compound	symmetry	case	experimental value	functional	remark	result
Na2TaNbO6	R3	+1.5% shear strain between [1-100] and [0001]	-	DFT-PBEsol	-	average nearest-neighbor distance 1.996 Å; shortest center-to-vertex distance in the Ta coordination polyhedron 1.913 Å; longest Ta–neighbour distance in the first coordination sphere 2.096 Å
tetragonal ordered BaZr₀.₅Ti₀.₅O₃	P4/mmm, tetragonal	-3% [110] uniaxial strain	unstrained BaZr0.5Ti0.5O3 (alloy, Pm-3m): band gap 3.3 eV (diffuse reflectance)	HSEsol	-	calculated band gap 3.66 eV
monoclinic SnHfS₄	Cm, monoclinic	-	-	DFT (r2SCAN)	-	directional harmonic mean hole mass ⟨1/mh*⟩⁻¹ 1.389 m_0
monoclinic NiFe₇	C2/m, monoclinic	-2% biaxial strain parallel to (001)	-	DFT (LDA)	-	unit-cell edge length a 8.929 Å; b-axis lattice constant 7.642 Å; c-axis length 2.403 Å; calculated density 9.227 g/cm3; average nearest-neighbor distance 2.335 Å; shortest center-to-vertex distance in the Ni coordination polyhedron 2.361 Å
orthorhombic ordered AlP₀.₅As₀.₂₅Sb₀.₂₅	Pmm2, orthorhombic	-3% biaxial strain parallel to (010)	-	DFT-PBEsol	-	elastic strain energy 19.58 meV atom⁻¹; average in-plane normal stress (+ tensile, − compressive) -4.462 GPa
1T-zirconium diselenide	P3̄m1, trigonal	-	density 5.48 g/cm³ (hexagonal), a = 3.79, c = 6.18 Å (CdI2 type)	r2SCAN+D3(BJ)	-	calculated density 5.406 g/cm3; average nearest-neighbor distance 2.689 Å; unit-cell edge length a 3.786 Å; c-axis length 6.167 Å; minimum distance from Zr to any other atom 2.689 Å
W₃NbS₈	-	sheet, uniaxial strain εxx = +2.4%, x ∥ shortest lattice vector	-	DFT-PBEsol	-	electron work function 5.83 eV
Ga5ScN6	P3m1	-	-	DFT (LDA)	-	calculated minimum direct band gap 1.980 eV
tetragonal Ni₇Pt₅Fe₄	P4̄m2, tetragonal	-	-	EAM (force field)	-	elastic stiffness constant C44 90.81 GPa
rhombohedral lithium bismuthate	R3̄c, rhombohedral	-	-	SevenNet-l3i5 (machine-learned potential)	-	atomic volume 12.6 Å3/atom
cubic Ru₂SrPbO₆	Fm3̄m, cubic	-	-	LAK	-	electronic DOS in a window of about ±0.2 eV centered on the Fermi energy 0.271 states/eV per atom; spin polarisation in the vicinity of the Fermi level -66.96 %; maximum spin magnetic moment on a single atom 1.423 Bohr magnetons
antiperovskite La3InN	Pm-3m	-3% biaxial strain in the (001) plane	-	optB88-vdW	-	electronic DOS in a window of about ±0.2 eV centered on the Fermi energy 0.481 states/eV per atom; elastic strain energy 24.54 meV atom⁻¹; average in-plane normal stress (+ tensile, − compressive) -5.069 GPa
tetragonal ordered KTa₀.₅Nb₀.₅O₃	P4mm, tetragonal	+0.8% biaxial strain parallel to (001)	-	DFT-PBE	-	atomic volume 13.3 Å3/atom
monoclinic ordered PbSn₂S₀.₅Se₂.₅	Cm, monoclinic	-0.5% [001] uniaxial strain	-	DFT (r2SCAN)	-	unit-cell edge length a 22.15 Å; b-axis lattice constant 4.267 Å; c-axis length 7.517 Å; calculated density 6.514 g/cm3; average nearest-neighbor distance 2.868 Å; shortest center-to-vertex distance in the S coordination polyhedron 2.708 Å
monoclinic ordered Rb₀.₄K₀.₆Cl	C2/m, monoclinic	-1% biaxial strain parallel to (001)	-	DFT-PBEsol	-	calculated minimum direct band gap 5.160 eV
trigonal ordered Cd₀.₅Zn₀.₅S₀.₅Se₀.₅	P3m1, trigonal	-	Cd0.5Zn0.5S0.5Se0.5 (wurtzite, P63mc): band gap 2.45 eV (film, 300 K, optical transmission)	GW (G0W0 from PBE)	-	calculated minimum direct band gap 1.946 eV
tetragonal ordered PbSnSe₀.₅Te₁.₅	P4/mmm, tetragonal	-	-	DFT (r2SCAN)	doubtful: it includes the strain energy of another functional's geometry	E_form -0.40 eV atom⁻¹
monoclinic Ga₂InP₃	Cm, monoclinic	+2.25% axial strain along [100] at fixed cross-section	-	DFT (r2SCAN)	-	calculated minimum direct band gap 1.456 eV
tetragonal caesium lead iodide	I4/mcm, tetragonal	-	CsPbI3 (Pnma): volume 44.39 Å³/atom (293 K, diffraction)	SevenNet-l3i5 (machine-learned potential)	-	atomic volume 50.8 Å3/atom
luzonite Ga3AlAs4	P-43m	at 2 GPa	-	DFT (r2SCAN)	-	static relative permittivity 12.2
tetragonal MoLi₄H₄	I4/m, tetragonal	-	-	DFT (LDA)	-	electronic DOS in a window of about ±0.2 eV centered on the Fermi energy 0.264 states/eV per atom
orthorhombic TiSnN₂Cl₂	Pmm2, orthorhombic	-	-	SevenNet-0+D3(BJ) (machine-learned potential)	-	lowest optical-branch frequency at the BZ center (negative for an imaginary mode) -159.6 cm^-1
tetragonal MgNa₄Te₂Cl₂	I4/mmm, tetragonal	-1.5% [110] uniaxial strain	-	DFT-PBE	-	atomic volume 26.3 Å3/atom
hexagonal AlTa₆SiC₄	P6̄m2, hexagonal	-	-	DFT (r2SCAN)	-	E_form -0.65 eV atom⁻¹